Computed values

We ran AM05 on baddeleyite-type TaNO(010) surface (7.5 Å thick) (remark: doubtful) and found that its work function Φ is 3.18 eV.

We ran MS2 on a 2D form of TaMoS$_{4}$ and found that its work function Φ is 6.11 eV.

When marcasite-type nickel diarsenide(001) surface (5.4 Å thick) is calculated with PBEsol, the work function Φ is 4.91 eV.

When a 2D form of HfVSe$_{4}$ (P2/m) (layer count 2) is calculated with r2SCAN+rVV10, the work function Φ is 5.72 eV.

We ran PBE on Y$_{2}$AlSnSi$_{2}$(010) surface (C2/m) (4.2 Å thick) and found that its work function Φ is 3.28 eV.

When a film, in (100) orientation, of ReCoB (thickness ~8 Å, Au replacing the outermost Co atoms) is calculated with PBEsol, the work function Φ is 5.38 eV.

We ran PBEsol on orthorhombic platinum monogermanide(100) surface (11.6 Å thick) and found that its work function Φ is 4.85 eV.

Experiment gives VSe2 (P-3m1) a work function of 5 eV (film, 1 layer, 300 K, synchrotron photoemission). When a sheet of VSe2 (P-3m1) (2 layers) is calculated with LDA (remark: not the ground state; doubtful), the work function Φ is 5.33 eV.

We ran r2SCAN+rVV10 on a film, in (100) orientation, of BaIn$_{4}$ (thickness ~7 Å, Mg replacing the outermost In atoms) and found that its work function Φ is 3.48 eV.

When monoclinic cobalt monogermanide(010) surface (C2/m) (9.3 Å thick) is calculated with LDA, the work function Φ is 4.95 eV.

When RuCo$_{5}$(100) surface (C2/m) (18.3 Å thick) is calculated with PBEsol, the work function Φ is 5.10 eV.

When the point defect $\mathrm{Sn_{Se}}^{0}$ (next to 1 Sn and 2 Ti) in a sheet of Ti$_{3}$SnSe$_{8}$ (36-atom supercell) is calculated with PBEsol (remark: doubtful), the work function Φ is 5.17 eV.